First-principles data

SnB2VO6 [R-3] | r2SCAN | volume 11 Å³ per atom
W2RuB2 [P4/mbm] | SevenNet-0 (machine-learned potential) | volume 11 Å³ per atom
Cr2NiAu [P4/mmm], -1.2% uniaxial strain along [110] | PBEsol | volume 13 Å³ per atom
NaBr (sodium bromide) [P63/mmc, No. 194], at a pressure of 3 GPa | CHGNet 0.3.0 (machine-learned potential) | volume 29 Å³ per atom [observed: NaBr (Fm-3m) at ambient pressure: volume 26.64 Å³/atom (diffraction)]
BSe (boron monoselenide) [P63/mmc, No. 194] | r2SCAN+rVV10 | volume 13 Å³ per atom
PdGeTe3 [C2/m, No. 12] | r2SCAN+rVV10 | volume 30 Å³ per atom
monoclinic copper germanium sulfide | PBEsol | volume 18 Å³ per atom
HgPbTe2 [P63mc, No. 186] | PET-OMAD-S (machine-learned potential) | volume 40 Å³ per atom
CrCu5As [P4/mmm, No. 123] | PBEsol (remark: not the ground state) | volume 13 Å³ per atom
spinel magnesium cobaltite | PET-OMat-S (machine-learned potential) | volume 10 Å³ per atom
KLaS2 (potassium lanthanum sulfide) [R-3m, No. 166] | r2SCAN | volume 29 Å³ per atom [observed: volume 28.79 Å³/atom (300 K, diffraction)]
Cs3Rb2CuBiSb [R3m, No. 160], at a pressure of 4 GPa | BEEF-vdW | volume 38 Å³ per atom